According to HSE, V5S8 in C2/m has a spin polarization ratio near the Fermi energy of 68.17 % and a maximum local spin moment of 2.005 μB. When it is measured, the ordered moment is 1.5 μB (for V, neutron diffraction).